Simulation summary

Formula, Symmetry, Case, measured, Theory, Remark, Result
YLuInO2, I4mm, -, -, r2SCAN meta-GGA, without LO-TO splitting, highest Γ-point phonon frequency 574 cm⁻¹
Cl, P2_1/c, at p = 4.5 GPa, "Cl (Cmce) at ambient pressure: highest zone-centre phonon = 540 cm⁻¹ (15 K, Raman spectroscopy)", DFT-LDA, without LO-TO splitting, highest Γ-point phonon frequency 426 cm⁻¹
P4Se3, Pnma, lattice parameters set to As4Se3 values, -, HSE06+D3(BJ), -, computed smallest valence-to-conduction band gap at the same k-point 2.371 eV
Na3VS3Se, R3m, -, -, r2SCAN+SOC, -, formation enthalpy -1.16 eV per atom
LaPdAuZn, R3m, lattice parameters set to LaPdCuZn values, -, r2SCAN meta-GGA, -, softest optical mode frequency at q = 0 (negative if unstable) 87.49 cm⁻¹
MgCdVO4, Cm, -, -, MACE-MPA-0 (machine-learned potential), doubtful: the cell and its end members may not have kept one structure, "E_mix (ref. Mg2VO4 and Cd2VO4, both C2/m) 18.91 meV atom⁻¹"
wolframite InTaO4, P2/c, -1% isotropic strain within the (001) plane, -, HSE06 hybrid DFT, -, maximum first-shell bond length around indium 2.208 Å; out-of-plane strain normal to (001) 0.890 %
InGaSeTe, P3m1, -1.5% isotropic strain within the (0001) plane, -, r2SCAN+D3(BJ), -, out-of-plane strain normal to (0001) 0.856 %
Rb2GeClBr3, Immm, -, -, WC, -, computed bandgap 1.25 eV
CuTl2PSe2, I-4m2, -, -, optB86b-vdW, doubtful: it includes the strain energy of another functional's geometry, formation enthalpy -0.03 eV per atom
Ba2SnPbO6, C2/m, -, -, DFT (PBEsol), doubtful, ε(0) 24.0
InGa2BAsP3, Cm, -, -, DFT-LDA, doubtful: it includes the strain energy of another functional's geometry, "E_mix (ref. InGa2BAs4 and InGa2BP4, both Cm) 32.17 meV atom⁻¹"
MgCd4SeTe4, R3m, -, -, PET-OMAD-S+D3(BJ) (machine-learned potential), -, Hill-averaged shear modulus G_H 11.66 GPa; Young's modulus (Voigt–Reuss–Hill average) 32.19 GPa; single-crystal elastic constant C11 65.40 GPa; single-crystal elastic constant C12 37.01 GPa; single-crystal elastic constant C13 33.06 GPa; single-crystal elastic constant C33 68.31 GPa
Cs4TlBr5, I4, -0.5% isotropic strain within the (001) plane, -, MACE-MPA-0 (machine-learned potential), -, volume 47.5 Å³/atom
FeRhF6, R-3, -, -, PET-OMat-S (machine-learned potential), -, softest optical mode frequency at q = 0 (negative if unstable) 131.8 cm⁻¹
Al2In3N5, Imm2, -, "Al0.40In0.60N (alloy, P63mc): optical gap = 2.3 eV (film, 298 K, apparent gap, high residual carrier concentration, optical transmittance)", TASK, -, computed bandgap 1.65 eV
Be3CdTe4, P-43m, -, -, GFN1-xTB (tight binding), without LO-TO splitting, highest Γ-point phonon frequency 613 cm⁻¹
Nb2VMn3, P4/mmm, +2% isotropic strain within the (110) plane, -, HSE06 hybrid DFT, without LO-TO splitting, highest Γ-point phonon frequency 348 cm⁻¹
ScIr2AuB2, Cmmm, -, -, HSE06 hybrid DFT, -, formation enthalpy -0.41 eV per atom
Zr3VP4, P3m1, -, -, r2SCAN meta-GGA, -, formation enthalpy -1.33 eV per atom
TaCu5, P-62m, -, -, r2SCAN meta-GGA, -, phonon-limited basal-plane resistivity at 300 K 11.81 uOhm cm; phonon resistivity ρ_ph parallel to c at T = 300 K 18.61 uOhm cm; electron-phonon coupling parameter 0.208; average distance an electron travels between collisions at 300 K 10.76 nm
chalcopyrite LiInSe2, -, -, "LiInSe2 (orthorhombic, Pna21): band gap = 2.86 eV (direct)", HSE06 hybrid DFT, -, computed smallest valence-to-conduction band gap at the same k-point 2.585 eV
Al4AsSb3, P-4m2, +1% uniaxial strain along [100], -, RS-DDH, -, computed smallest valence-to-conduction band gap at the same k-point 1.350 eV
Pd5Sn, R32, -, -, HSE06 hybrid DFT, -, softest optical mode frequency at q = 0 (negative if unstable) 65.88 cm⁻¹